Simulation summary

compound & space group & system & lab value & method & remark & result \\
\hline
ordered Hf$_{0.5}$Ti$_{0.5}$Pd$_{2}$ & No. 123 & - & - & PET-OMat-S (machine-learned potential) & - & V/N 16 Å3/atom \\
MoCu5 & P-62m & - & - & r²SCAN & - & C33 308.6 GPa; C44 49.04 GPa; Poisson's ratio (Hill) 0.352; longitudinal acoustic velocity (polycrystalline average) 5.281 km/s; transverse acoustic velocity v$_{T}$ in polycrystalline form 2.524 km/s; θ$_{D}$ from elastic constants 366.7 K \\
NiRh$_{3}$Co$_{4}$ intermetallic & No. 99 & -2.25% [110] uniaxial strain, lateral dimensions fixed & - & GAM & - & net magnetization 1.3 μB/atom \\
iridium thallium bismuth oxide IrTl$_{2}$BiO$_{8}$ & No. 65 & - & - & SevenNet-l3i5 (machine-learned potential) & - & lowest ω$_{opt}$(Γ) (< 0 if imaginary) 40.11 1/cm \\
Cs2TlCl5 & I4mm & - & - & r²SCAN & - & orientationally averaged effective hole mass (harmonic average) 2.295 m_0 \\
VNb$_{5}$Sn$_{2}$ intermetallic & No. 115 & - & - & TM & - & N(E) within ~0.2 eV of E$_{F}$ 1.492 states/eV per atom \\
barium sulfide & No. 221 & - & BaS (Fm-3m): volume 32.58 Å³/atom (diffraction) & MACE-MPA-0 (machine-learned potential) & - & V/N 29 Å3/atom \\
Mn$_{2}$Hg$_{5}$Ga intermetallic & No. 55 & - & - & r²SCAN & not the ground state & V/N 21 Å3/atom \\